Benchmark for Na3B6O10Cl (P212121)

Volume: calculated: r²SCAN 11.79 Å³/atom | measured: 11.83 Å³/atom (296 K, diffraction)